DFT results

Q: What does DFT-PBE give for TiNiGe$_{2}$ (Pmn2$_{1}$)?
A: The volume is 15.0 Å³/atom.

Task: estimate the r²SCAN+rVV10 result for LaY$_{4}$N$_{5}$ (R$\bar{3}$m).
Answer: volume 15.3 Å³/atom

Q: What does MACE-MPA-0 (machine-learned potential) give for MgZn$_{4}$O$_{5}$ (Imm2)?
A: The volume is 12.4 Å³/atom.

Q: What does PET-OMAD-S (machine-learned potential) give for CaAl2Si2 (P-3m1)?
A: The volume is 20.6 Å³/atom.
As measured, CaAl2Si2 (P-3m1) has a volume of 21.11 Å³/atom (diffraction).